Computed values

compound & symmetry & system & theory & result & lab value \\
\hline
CuPd3 & Pm-3m & - & PET-OMAD-S (machine-learned potential) & G$_H$ 48.31 GPa; E$_{Hill}$ 133.0 GPa; highest zone-center phonon frequency of the computed cell 238.0 1/cm; ΔH$_{mix}$ from the Fm-3m end members Pd and Cu -52.06 meV/atom; polycrystalline Poisson's ratio ν (Hill average) 0.377; v$_L$ (polycrystal) 4.608 km s⁻¹ & - \\
tetragonal lead titanium oxide & P4mm, No. 99 & - & DFT (PBEsol) & G$_H$ 46.76 GPa; elastic constant C$_{11}$ 249.9 GPa; elastic constant C$_{12}$ 104.2 GPa; elastic constant C$_{13}$ 75.06 GPa; elastic constant C$_{33}$ 51.55 GPa; elastic constant C$_{44}$ 56.54 GPa & C11 = 235 GPa (perovskite, 300 K, Brillouin scattering), C12 = 97 GPa (perovskite, 300 K, Brillouin scattering), C13 = 70 GPa (tetragonal), C33 = 105 GPa (single crystal, Brillouin scattering), C44 = 65.1 GPa (Brillouin scattering) \\
MoVC & P3m1 & on the lattice of TaVC & PET-OMat-S (machine-learned potential) & G$_H$ 95.83 GPa; E$_{Hill}$ 242.4 GPa; elastic constant C$_{11}$ 373.6 GPa; elastic constant C$_{12}$ 89.92 GPa; elastic constant C$_{13}$ 88.52 GPa; elastic constant C$_{33}$ 278.6 GPa & - \\
rock-salt ScN & Fm-3m & at 3 GPa & PET-OMAD-S (machine-learned potential) & G$_H$ 170.6 GPa; E$_{Hill}$ 400.2 GPa; elastic constant C$_{11}$ 436.8 GPa; elastic constant C$_{12}$ 87.12 GPa; elastic constant C$_{44}$ 167.9 GPa; polycrystalline Poisson's ratio ν (Hill average) 0.173 & - \\
antifluorite Na2Se & Fm-3m & +1% biaxial strain in the (110) plane & DFT (PBEsol) & G$_H$ 14.96 GPa; E$_{Hill}$ 37.09 GPa; E(ε) − E(0) 0.793 meV/atom; average in-plane stress (tensile positive) 0.491 GPa; polycrystalline Poisson's ratio ν (Hill average) 0.240 & - \\
Cd$_2$SrP$_2$ & C2/m, No. 12 & - & PET-OMAD-S (machine-learned potential) & G$_H$ 35.33 GPa; E$_{Hill}$ 88.80 GPa; highest zone-center phonon frequency of the computed cell 286.8 1/cm; polycrystalline Poisson's ratio ν (Hill average) 0.257; v$_L$ (polycrystal) 4.480 km s⁻¹; shear sound speed (polycrystalline) 2.563 km s⁻¹ & - \\
AlGa$_3$Sb$_4$ & R3m, No. 160 & - & DFT (PBEsol) & G$_H$ 30.64 GPa; E$_{Hill}$ 76.94 GPa; elastic constant C$_{11}$ 98.50 GPa; elastic constant C$_{12}$ 32.22 GPa; elastic constant C$_{13}$ 26.54 GPa & - \\
Ag & Fm-3m & - & PET-OMAD-S (machine-learned potential) & G$_H$ 40.63 GPa; E$_{Hill}$ 108.8 GPa; elastic constant C$_{11}$ 148.2 GPa; elastic constant C$_{12}$ 94.64 GPa; elastic constant C$_{44}$ 53.73 GPa; highest zone-center phonon frequency of the computed cell 174.1 1/cm & shear modulus = 27 GPa (approximate), Young's modulus = 81 GPa, C11 = 124 GPa (single crystal, 300 K), C12 = 93.4 GPa (fcc, 298 K), C44 = 46 GPa (fcc, single crystal) \\
MoCr & Pm-3m, No. 221 & - & PET-OMAD-S (machine-learned potential) & G$_H$ 90.51 GPa; E$_{Hill}$ 242.9 GPa; highest zone-center phonon frequency of the computed cell 277.1 1/cm; ΔH$_{mix}$ from the Im-3m end members Cr and Mo 45.32 meV/atom; polycrystalline Poisson's ratio ν (Hill average) 0.342; v$_L$ (polycrystal) 6.385 km s⁻¹ & - \\
CaSr$_3$S$_4$ & Pm-3m, No. 221 & - & PET-OMAD-S (machine-learned potential) & G$_H$ 33.83 GPa; E$_{Hill}$ 83.79 GPa; highest zone-center phonon frequency of the computed cell 229.0 1/cm; mixing energy relative to CaS and SrS in the Fm-3m structure 20.37 meV/atom; polycrystalline Poisson's ratio ν (Hill average) 0.238; v$_L$ (polycrystal) 5.310 km s⁻¹ & - \\
AuTa$_3$ & Fm-3m, No. 225 & - & PET-OMAD-S (machine-learned potential) & G$_H$ 43.87 GPa; E$_{Hill}$ 122.6 GPa; highest zone-center phonon frequency of the computed cell 171.9 1/cm; ΔH$_{mix}$ from the Im-3m end members Ta and Au 58.44 meV/atom; polycrystalline Poisson's ratio ν (Hill average) 0.398 & - \\
hexagonal diamond tin & - & - & DFT (PBEsol) & G$_H$ 22.93 GPa; E$_{Hill}$ 58.40 GPa; elastic constant C$_{11}$ 76.57 GPa; elastic constant C$_{12}$ 30.11 GPa; elastic constant C$_{13}$ 20.79 GPa; elastic constant C$_{33}$ 89.76 GPa & Sn (I41/amd): shear modulus = 18.4 GPa (cast); Sn (tetragonal, I41/amd): Young's modulus = 49.9 GPa \\
B1 lithium fluoride & - & P = 15 GPa & PET-OMAD-S (machine-learned potential) & G$_H$ 80.12 GPa; E$_{Hill}$ 197.5 GPa; elastic constant C$_{11}$ 255.7 GPa; elastic constant C$_{12}$ 56.81 GPa; elastic constant C$_{44}$ 69.31 GPa; polycrystalline Poisson's ratio ν (Hill average) 0.233 & LiF (Fm-3m) at ambient pressure: shear modulus = 45 GPa, C12 = 42 GPa (single crystal, 300 K), Poisson's ratio = 0.214; LiF (NaCl structure, Fm-3m) at ambient pressure: C11 = 113.55 GPa (single crystal, 298 K, adiabatic, ultrasonic), C44 = 63.5 GPa (single crystal, 298 K, adiabatic, ultrasonic); LiF (cubic, Fm-3m) at ambient pressure: Young's modulus = 116 GPa (polycrystal, 293 K) \\
NaCl-type lithium bromide & - & - & DFT (PBEsol) & G$_H$ 19.12 GPa; E$_{Hill}$ 47.03 GPa; elastic constant C$_{11}$ 52.96 GPa; elastic constant C$_{12}$ 17.01 GPa; elastic constant C$_{44}$ 19.93 GPa; polycrystalline Poisson's ratio ν (Hill average) 0.230 & shear modulus = 15.06 GPa (rock salt, 295 K, Hill average of single-crystal elastic constants, ultrasonic pulse), Young's modulus = 37.67 GPa (NaCl structure, polycrystal, 298 K, Voigt-Reuss-Hill average of single-crystal constants, from single-crystal elastic constants), C11 = 39.4 GPa (rocksalt), C12 = 18.8 GPa (single crystal, 298 K), C44 = 19.1 GPa (single crystal, 298 K), Poisson's ratio = 0.256 (298 K, isotropic value quoted from compiled elastic data) \\
Ga2AlBN4 & P-42m & +1.5% biaxial strain in the (001) plane & DFT (PBEsol) & G$_H$ 137.4 GPa; E$_{Hill}$ 339.1 GPa; elastic constant C$_{11}$ 354.8 GPa; elastic constant C$_{12}$ 132.8 GPa; elastic constant C$_{13}$ 160.1 GPa & - \\
α-quartz BeF2 & P3121 & - & DFT (PBEsol) & G$_H$ 21.41 GPa; E$_{Hill}$ 46.12 GPa; elastic constant C$_{11}$ 43.22 GPa; elastic constant C$_{12}$ 5.59 GPa; elastic constant C$_{13}$ 3.65 GPa & - \\